At the hybrid DFT (HSE06) level, polar orthorhombic (Pca21) Hf0.5Zr0.5O2 with Fe on 12.5% of the cation sites and compensating vacancies on 3.12% of the O sites (stress-free, one quasi-random Hf14Zr14Fe4O62 cell) (remark: not checked against measurements) shows an a-axis length of 5.257 angstrom, a b of 5.028 angstrom and a lattice constant c of 5.073 angstrom.
At the DFT (LDA) level, polar orthorhombic (Pca21) ZrO2 with Ce on 6.25% of the cation sites ((001) film at -3% biaxial strain, one quasi-random Zr30Ce2O64 cell) (remark: not checked against measurements) shows an a-axis length of 5.072 angstrom, a b of 4.892 angstrom and a lattice constant c of 5.178 angstrom.
According to r²SCAN+rVV10, perovskite BaTiO3 with 7 Ti replaced by Zr in a supercell of 8 formula units (one SQS realization, zero-stress geometry, s.g. P1, a ≤ b ≤ c in pseudocubic notation) (remark: not checked against measurements; its symmetry isn't settled) has a unit-cell dimension a of 4.170 angstrom, a lattice constant b of 4.170 angstrom, a lattice parameter c of 4.170 angstrom, a V_f.u. of 72.52 Å³ and an average bond angle at the anions bridging octahedra of 178.3 deg.
According to r²SCAN+rVV10, PbTiO3 with the perovskite structure (film orientation: (001), biaxial strain: -3%, SG: P4mm, axes: pseudocubic, a ≤ b) (remark: not checked against measurements; functionals give different forms of the perovskite cell) has a unit-cell dimension a of 3.866 angstrom, a lattice constant b of 3.866 angstrom, a lattice parameter c of 4.244 angstrom, a V_f.u. of 63.45 Å³ and an average bond angle at the anions bridging octahedra of 165.5 deg.
At the r²SCAN+rVV10 level, AlN:Ca,Zr (12.5 and 12.5 cat%, respectively), layered hexagonal structure with the layers fixed flat (zero stress, one Al36Ca6Zr6N48 special quasirandom structure (SQS)) (remark: not checked against measurements) shows an a-axis length of 3.429 angstrom and a lattice constant c of 4.367 angstrom.
At the DFT (LDA) level, wurtzite ZnO with Be on 33.3% of the cation sites (stress-free, one quasi-random Zn32Be16O48 cell) (remark: not checked against measurements) shows an a-axis length of 3.011 angstrom and a lattice constant c of 4.875 angstrom.
Experiment gives Cu3Sn (Pmmn) a = 4.32, b = 5.49, c = 4.74 Å (diffraction, on the paper's own axes). According to DFT-PBEsol, Cu3Ti-type Cu3Sn (cell chosen so that a < b) has a unit cell dimension a of 4.2585 angstrom, a lattice constant b of 5.4342 angstrom and a lattice parameter c of 4.7771 angstrom.
According to DFT (r2SCAN), wurtzite Ga0.75Sc0.25N with Lu on 4.17% of the cation sites (stress-free, one quasi-random Ga34Sc12Lu2N48 cell) (remark: not checked against measurements) has an a-axis length of 3.297 angstrom and a lattice constant c of 5.215 angstrom.
At the DFT-PBEsol level, the polar Pca2₁ phase of Hf0.25Zr0.75O2 with 6.25 cat.% Ba and compensating vacancies on 3.12% of O sites (zero stress, one Zr23Hf7Ba2O62 special quasirandom structure (SQS)) (remark: not checked against measurements) shows an a-axis length of 5.293 angstrom, a b of 5.040 angstrom and a lattice constant c of 5.124 angstrom.
According to DFT (LDA), wz-Al0.67Sc0.33N with a cation-site La concentration of 16.7% ((0001) film, +2% biaxial strain, one Al24Sc16La8N48 SQS) (remark: not checked against measurements) has an a-axis length of 3.459 angstrom and a lattice constant c of 4.947 angstrom.
At the DFT (LDA) level, zincblende AlN with 4.17% Yb cation substitution (zero stress, one Al46Yb2N48 special quasirandom structure (SQS)) (remark: not checked against measurements) shows an a-axis length of 4.373 angstrom.
At the r²SCAN+rVV10 level, TiO2:Y,Cl (rutile, 1 Y_Ti + 1 Cl_O in 8 f.u.) (minimum-energy configuration among those examined, no residual stress, sp. gr. Cm, rutile parent-cell axes (a ≤ b)) (remark: not checked against measurements; its symmetry isn't settled) shows a unit-cell dimension a of 4.791 angstrom, a lattice constant b of 4.791 angstrom, a lattice parameter c of 3.045 angstrom, a V_f.u. of 34.79 Å³ and a largest absolute difference between a cell angle and 90° of 5.6 deg.
According to r²SCAN+rVV10, wurtzite GaN with Mg on 25% of the cation sites and Ta on 12.5% of the cation sites (stress-free, one quasi-random Ga30Mg12Ta6N48 cell) (remark: not checked against measurements) has an a-axis length of 3.259 angstrom and a lattice constant c of 5.217 angstrom.
At the DFT (LDA) level, layered hexagonal Al0.75Sc0.25N doped with 4.17 cat% La, held flat (zero stress, one Al34Sc12La2N48 special quasirandom structure (SQS)) (remark: not checked against measurements) shows an a-axis length of 3.423 angstrom and a lattice constant c of 4.267 angstrom.
According to DFT (r2SCAN), layered hexagonal GaN doped with 8.33 cat% Sc, held flat (in-plane lattice fixed to that of wurtzite (0001) at -2% biaxial strain, one Ga44Sc4N48 special quasirandom structure) (remark: not checked against measurements) has an a-axis length of 3.148 angstrom and a lattice constant c of 5.597 angstrom.
According to r²SCAN+rVV10, rutile TiO2 ((001) film strained 50% of the way to the lattice of RuO2, space group P42/mnm, the ideal rutile cell's axes a ≤ b) (remark: not checked against measurements) has a unit-cell dimension a of 4.525 angstrom, a lattice constant b of 4.525 angstrom, a lattice parameter c of 2.977 angstrom and a V_f.u. of 30.47 Å³.
According to DFT (r2SCAN), Zn and Ti co-doped wurtzite AlN (25% and 25% of cation sites, respectively) (zero stress, one Al24Zn12Ti12N48 special quasirandom structure (SQS)) (remark: not checked against measurements) has an a-axis length of 3.196 angstrom and a lattice constant c of 5.073 angstrom.
At the DFT-PBEsol level, Au2Be [I4/mmm] shows a unit cell dimension a of 2.899 angstrom and a lattice parameter c of 9.995 angstrom.
As measured, Cu (Fm-3m) has a = 3.61 Å (fcc, 298 K). According to DFT (r2SCAN), Cu [Fm-3m] has a unit cell dimension a of 3.5757 angstrom.
At the DFT-PBEsol level, wz-GaN with a cation-site Yb concentration of 16.7% (zero stress, one Ga40Yb8N48 special quasirandom structure (SQS)) (remark: not checked against measurements) shows an a-axis length of 3.275 angstrom and a lattice constant c of 5.240 angstrom.
At the DFT (LDA) level, anatase-phase TiO2 with tantalum substituting for 4 of the titanium atoms and 1 titanium vacancy in 16 formula units (most favorable arrangement found, C2 symmetry, no external stress, a ≤ b in the ideal anatase frame) (remark: not checked against measurements) shows a unit-cell dimension a of 3.801 angstrom, a lattice constant b of 3.801 angstrom, a lattice parameter c of 9.398 angstrom, a V_f.u. of 33.95 Å³ and a largest absolute difference between a cell angle and 90° of 0.1 deg.
According to hybrid DFT (HSE06), Zn and Ge co-doped wurtzite AlN (25% and 25% of cation sites, respectively) (zero stress, one Al24Zn12Ge12N48 special quasirandom structure (SQS)) (remark: not checked against measurements) has an a-axis length of 3.149 angstrom and a lattice constant c of 5.092 angstrom.
According to DFT-PBEsol, wz-Al0.75Sc0.25N with a cation-site La concentration of 16.7% ((0001) film, 0% biaxial strain, one Al28Sc12La8N48 SQS) (remark: not checked against measurements) has an a-axis length of 3.367 angstrom and a lattice constant c of 5.181 angstrom.